Simulation summary

At the r2SCAN+rVV10 level, Ba(OH)2 [Imm2] shows a theoretical lowest direct bandgap of 4.04 eV.

At the r2SCAN+U level, Al3Cr5O12 [R3] shows a theoretical lowest direct bandgap of 3.25 eV.

At the DFT (r2SCAN) level, Li4WO5 [I4/m] shows a theoretical lowest direct bandgap of 3.13 eV. Measurements on Li4WO5 (P-1) find an optical gap of 4.12 eV (powder, absorption onset in UV-Vis diffuse reflectance).

According to hybrid DFT (HSE06), Sr(NO2)2 [Cm] has a theoretical lowest direct bandgap of 4.14 eV, a density ρ of 2.57 g/cm³ and an energy relative to competing phases of 148 meV per atom. As measured, Sr(NO2)2 (phase not stated) has a density of 2.8 g/cm³ (298 K).

According to r2SCAN+U+rVV10, MnPoBr6 [C2] has a theoretical lowest direct bandgap of 2.77 eV.

According to hybrid DFT (HSE06), RbTe [Pmma] has a theoretical lowest direct bandgap of 1.56 eV.

At the hybrid DFT (HSE06) level, Ba2YInO5 [Ima2] shows a theoretical lowest direct bandgap of 3.37 eV.

At the HSEsol level, BaZnI4 [I4_1/a] shows a theoretical lowest direct bandgap of 3.70 eV, a density ρ of 4.98 g/cm³ and an energy relative to competing phases of 29 meV per atom.

At the r2SCANh level, Ra2LaTaO6 [C2/m] shows a theoretical lowest direct bandgap of 4.91 eV, a density ρ of 8.65 g/cm³ and an energy relative to competing phases of -46 meV per atom.

At the r2SCAN+U level, MoSi2O5(AsO4) [Ccc2] shows a theoretical lowest direct bandgap of 2.36 eV.

According to DFT (r2SCAN), CuScCl4 [Cmcm] has a theoretical lowest direct bandgap of 1.35 eV.

According to HSEsol, KLiGeF6 [R3] has a theoretical lowest direct bandgap of 9.00 eV, a density ρ of 2.94 g/cm³ and an energy relative to competing phases of 19 meV per atom.